Calculated properties

* Ti3TaAl2N2 (P-3m1), P-3m1-ordered, unlike-pair fraction 17%: PET-OMat-S (machine-learned potential) average volume per atom 13 A^3/atom
* NaCl-type zirconium monosulfide: DFT-HSE06 calculated Eg 0.0 eV [experimental value: band gap 0 eV (NaCl type, a metal, no gap)]
* SnGeSc4Se8 (R3m): DFT-r2SCAN ΔEf -1.4 eV per atom
* Mg2V2O7 (P-1), +1% uniaxial strain along [010], other dimensions held: HISS calculated minimum direct band gap 5.426 eV, hole conductivity effective mass (directional harmonic mean) 3.204 m₀, strain energy Es 0.548 meV atom⁻¹, σ_uniaxial (tensile > 0) 1.425 GPa
* NbMnAl (P6_3/mmc), spin-paired calculation: DFT-PBEsol average volume per atom 14 A^3/atom
* TiTa4Cr5 (P4/mmm): PET-OMat-S (machine-learned potential) elastic tensor component C44 43.96 GPa, νH 0.364, longitudinal wave velocity of the polycrystalline aggregate 4.722 km s⁻¹, polycrystalline shear wave velocity 2.182 km s⁻¹, θD^el 298.1 K
* V3Mo2Cr4 (P-3m1), +1.5% shear strain between [1-100] and [11-20]: DFT-r2SCAN DOS near EF (about ±0.2 eV) 0.535 states/eV per atom, strain energy Es 0.766 meV atom⁻¹, shear stress τ 1.322 GPa
* Sr8Te3SeH8 (C2/m): DFT-PBEsol average volume per atom 21 A^3/atom
* Ba2SrI6 (P-62m), +0.8% uniaxial strain along [11-20]: DFT-PBEsol average volume per atom 39 A^3/atom
* Ca4Mn3Zn (Pmm2): DFT-PBEsol calculated Eg 0.0 eV
* C7H6ClN3O4S2 (P1), (001) plane strained biaxially by +1.5%: r2SCAN+D3(BJ) (remark: doubtful: two programs disagree under rVV10) me* 4.60 m₀
* Ti4Co (Ibam): DFT-r2SCAN theoretical density 5.244 g/cm³, mean nearest-neighbor separation 2.513 Å, cell length a 5.318 Å, lattice constant b 12.16 Å, lattice constant c 4.903 Å, mean first-shell distance at the Ti site 2.882 Å
* Mg3SSe2 (P3m1): DFT (LDA) me* 0.20 m₀
* BaSrScSbO6 (R3), at the lattice parameters of BaSrScBiO6: DFT-r2SCAN (remark: doubtful) hole conductivity effective mass (directional harmonic mean) 1.402 m₀
* AgAlSiTe4 (I-4): LAK hole conductivity effective mass (directional harmonic mean) 0.973 m₀
* ScAu3O6 (P-1): DFT-r2SCAN average volume per atom 14 A^3/atom
* ZrP2O6H2 (P-3m1), at the lattice parameters of ZrP2O6F2: DFT-r2SCAN calculated Eg 4.9 eV
* Hf2SnS4Te2 (P3m1), (0001) plane strained biaxially by -1.6%: DFT (LDA) DOS near EF (about ±0.2 eV) 0.293 states/eV per atom
* BeCu2SiS4 (Aem2): PET-OMAD-S (machine-learned potential) average volume per atom 16 A^3/atom
* Mn2Hg5Ga (Pbam): DFT-HSE06 (remark: not the ground state) calculated Eg 0.0 eV
* Ir2PtMn (Pmmm): DFT-r2SCAN ΔEf -0.2 eV per atom
* SnGe4Se3Te2 (I4mm), (110) plane strained biaxially by +2%: DFT-r2SCAN me* 0.17 m₀
* Ni8Mg (I4/mmm), at the lattice parameters of Ni8Al: DFT-r2SCAN DOS near EF (about ±0.2 eV) 1.039 states/eV per atom, spin polarization near EF -68.95 %, isotropic shear modulus μ (Hill approximation) 99.69 GPa, VRH-averaged elastic modulus E 257.9 GPa, elastic tensor component C11 372.4 GPa, elastic tensor component C12 82.00 GPa
* Nb3Sb (Pm-3n), +1% uniaxial strain along [001]: PET-OMat-S (machine-learned potential) average volume per atom 19 A^3/atom [experimental value: unstrained Nb3Sb (Pm-3n): volume 18.19 Å³/atom (diffraction)]